DFT results

β-indium(II) selenide, (0001) plane strained biaxially by -0.8%
functional: PBE+D3
theoretical band gap: 0.35 eV
experiment: unstrained InSe (P63/mmc): band gap 1.28 eV

VFeC (space group P3m1), +1.6% uniaxial strain along [0001], other dimensions held
functional: PW91
theoretical band gap: 0.00 eV